DFT results

Ga7Co2Pr (space group I4/mmm) by r2SCAN => volume 17 Å³ per atom
NiBaF6 (space group R-3m) by r2SCAN+U => volume 13 Å³ per atom
La3CuGaS7 (space group P63) by r2SCANh => volume 23 Å³ per atom
ThAl2CaO6 (space group P21/m) by r2SCAN => volume 11 Å³ per atom
ScCoSb (space group F-43m) by r2SCAN => volume 19 Å³ per atom
CuLaSrO4 (space group I4mm), non-spin-polarized by r2SCAN => volume 13 Å³ per atom
GaCuCo (space group P2/m) by r2SCAN => volume 12 Å³ per atom
Rh2ErB2C (space group I4/mmm) by r2SCAN => volume 12 Å³ per atom
PdAuSn2 (space group Pmma) by r2SCAN => volume 21 Å³ per atom
Pd6Y3Gd7 (space group P-62m) by r2SCAN => volume 25 Å³ per atom
BeCu4Lu (space group R3m) by r2SCAN => volume 13 Å³ per atom
ZrTh2CsAs4 (space group R-3m) by r2SCAN => volume 29 Å³ per atom
ZnSnF4 (space group C2/c) by r2SCAN => volume 14 Å³ per atom
BaUO4 (space group P-1) by r2SCAN+rVV10 => volume 19 Å³ per atom
PdZnCl4 (space group C2/c) by r2SCAN => volume 25 Å³ per atom
ZrNCl (space group R-3m) by HSE06+D3 => volume 17 Å³ per atom; vs measured: volume 17.29 Å³/atom (diffraction)
Al3TlP2S2 (space group Amm2) by rev-vdW-DF2 => volume 23 Å³ per atom
ThW2O8 (space group I4/m) by rev-vdW-DF2 => volume 19 Å³ per atom
NbO(PO4) (space group P4/n) by r2SCAN => volume 12 Å³ per atom; vs measured: volume 11.97 Å³/atom (298 K, diffraction)
K4NaAlS4 (space group I-4) by PBE => volume 30 Å³ per atom
RhPrSi (space group P213) by r2SCAN => volume 21 Å³ per atom
ordered Na2Mg0.5Hg0.5F4 (space group P2/m) by r2SCAN+rVV10 => volume 13 Å³ per atom
PaLuO4 (space group P4/mmm) by r2SCAN => volume 13 Å³ per atom
CaY2S3 (space group I4/mmm) by r2SCAN => volume 22 Å³ per atom
PdRaP (space group P213) by r2SCAN => volume 25 Å³ per atom
ThAlCN (space group Cmcm) by r2SCAN+rVV10 => volume 14 Å³ per atom
SnPbAu (space group P63mc) by r2SCAN+rVV10 => volume 26 Å³ per atom
SnSr2P2 (space group Pnma) by r2SCAN+rVV10 => volume 30 Å³ per atom
SnCuSc (space group F-43m) by B3LYP => volume 21 Å³ per atom
PbPd (space group P63/mmc) by r2SCAN+rVV10 => volume 22 Å³ per atom
PbLi4S4 (space group I-42m) by r2SCAN+rVV10 => volume 22 Å³ per atom
RhSbF8 (space group P-1) by r2SCAN+rVV10 => volume 14 Å³ per atom